Computed values

Formula & Space group & Case & Functional & Remark & Computed smallest valence-to-conduction band gap at the same k-point [eV] & experiment \\
\hline
Cs₂GeI₄ & I4/mmm & - & DFT-PBEsol & - & 0.901 & - \\
SnSiGe2 & P-3m1 & (10-10) surface, 14.3 Å film, hydrogen-capped & DFT-r2SCAN & - & 0.405 & - \\
YTaN₂O & Pnma & (001) facet, d_slab = 11.0 Å & DFT-HSE06 & - & 3.016 & bulk YTaN2O (alloy, Pnma): band gap = 2.1 eV (diffuse reflectance) \\
AuPS₂ & Pm & - & HSE06+D3 & - & 1.716 & - \\
rubidium lithium arsenide Rb₂LiAs & Cmcm & (010) facet, d_slab = 8.2 Å & DFT-PBEsol & doubtful: the gap is so narrow that the bands may be crossed or inverted & 0.015 & - \\
Al2O3 & P21/c & (010) surface, 12.0 Å film & DFT-PBEsol & - & 3.237 & bulk Al2O3 (R-3c): band gap = 9.0 eV \\
LaBS3 & P21/m & (100) surface, 5.0 Å film & LAK & - & 2.379 & bulk LaBS3 (Pna21): band gap = 3.18 eV \\
Ag2BrI & P63mc & - & rev-vdW-DF2 & - & 0.976 & - \\